Simulation summary

## RbBr (P63/mmc)
the RPA on the volume (on PBEsol's orbitals) results
V0 (RPA): 40.06 A^3/atom
observed: RbBr (Fm-3m): volume 40.65 Å³/atom (diffraction)

## Co₂KO₃ (Cc, #9)
r2SCAN+U results
net magnetization: 0.2 μ_B/atom

## ReCr₂O₆ (P4₂/mnm, #136)
r2SCAN+rVV10 results
maximum atomic magnetic moment μ_max: 2.37 μB
volume magnetization μ0M: 0.89 T
min(E_non-FM) − EFM: 3 meV per magnetic atom
observed: ordered moment 1.63 μB (for Cr, 2 K, neutron powder diffraction)

## CrCs₂As₂ (Amm2, #38)
r2SCAN+rVV10 results
net magnetization: 0.0 μ_B/atom

## 2H-WTe2 (P63/mmc)
r2SCAN+rVV10 results
crystallographic density Dx: 9.46 g/cm³
energy relative to the most stable decomposition products: 31 meV/atom
E_coh: 4.55 eV/atom
observed: WTe2 (Pmn21): density 9.43 g/cm³

## CsAcCl4 (P4/mmm)
PBE results
net magnetization: 0.0 μ_B/atom

## PdGeO₃ (Pmma, #51)
r2SCAN+rVV10 results
V/N: 12 A^3/atom

## PdUSi (Pnma, #62)
PBE results
net magnetization: 0.7 μ_B/atom